formula	space group	system	measured	method	remark	result
Pb$_{2}$SSe	Pmm2	-	PbS0.5Se0.5 (alloy, Fm-3m): band gap = 0.33 eV (300 K)	PBEsol0	-	calculated bandgap 1.5 eV
MnFe3Ni4	I4/mmm	-	-	revTPSS	-	magnetic moment per atom 1.7 μ_B/atom
HfSi$_{2}$N$_{4}$	Imma	on the lattice of GeSi2N4	-	PBE0	-	calculated bandgap 2.4 eV
CaCoCO2	P4/mmm	-	-	CHGNet 0.3.0 (machine-learned potential)	without LO-TO splitting	highest-frequency Γ mode without LO–TO splitting 282 cm⁻¹
CoP$_{3}$ skutterudite	-	+1.5% biaxial strain in the (111) plane	unstrained CoP3 (Im-3): volume = 14.33 Å³/atom (diffraction)	PET-MAD-S 1.6 (machine-learned potential)	-	V/N 15 Å³/atom
Pb$_{4}$Sb$_{2}$S$_{5}$Te$_{2}$	R$\bar{3}$m	-1.6% uniaxial strain along [1-100]	-	vdW-DF-cx	-	calculated bandgap 0.3 eV
LuTaO4	P2/c	-1.5% uniaxial strain along [100]	-	GGA-PBE	doubtful: this method may have relaxed the cell to another structure than the given one	longest O–X distance (X = first-shell neighbor) 2.179 angstrom
WMo$_{3}$Te$_{8}$	Pmm2	+4.5% shear strain between [010] and [001]	-	rev-vdW-DF2	-	mean nearest-neighbour distance 2.728 angstrom; smallest first-neighbour distance of tellurium 2.726 angstrom; longest Te–X distance (X = first-shell neighbor) 2.738 angstrom
Y$_{3}$Sc$_{2}$InN$_{6}$	P3m1	-	-	DFT-LDA	-	CBM effective mass 0.30 m_e
Si$_{3}$GeSn$_{2}$	Imm2	+3% uniaxial strain along [010], other dimensions held	-	GGA-PBE	-	DOS within ~0.2 eV of E$_{F}$ 0.128 states/eV per atom; strain energy E$_{s}$ 7.286 meV/atom; stress along the uniaxial loading direction (positive for tension) 2.891 GPa
SiGe3O8	Immm	-3% biaxial strain in the (001) plane	-	rigid-ion Morse (force field)	-	V/N 9 Å³/atom
Pb$_{2}$BiTaO$_{6}$	Amm2	-	-	HSE06@PBE	-	calculated bandgap 2.4 eV
Cd$_{4}$S$_{3}$Se	P3m1	-1.5% biaxial strain in the (0001) plane	-	B3LYP	-	calculated bandgap 1.8 eV
Ta2NbMoP4	#156	-	-	r2SCAN meta-GGA	-	lattice parameter a 3.303 angstrom; lattice constant c 13.11 angstrom; density 9.041 g/cm³; mean nearest-neighbour distance 2.507 angstrom; smallest first-neighbour distance of molybdenum 2.470 angstrom; longest Mo–X distance (X = first-shell neighbor) 2.471 angstrom
NaLiSe$_{2}$	P3m1	P3m1 order with 50% unlike pairs	-	GGA-PBEsol	-	V/N 22 Å³/atom
Sr$_{2}$TiRuO$_{6}$	P4/mmm	-1.5% biaxial strain in the (001) plane	-	GGA-PBEsol	doubtful	degree of spin polarisation around E$_{F}$ 22.06 %; maximum atom-resolved spin moment 0.392 μ_B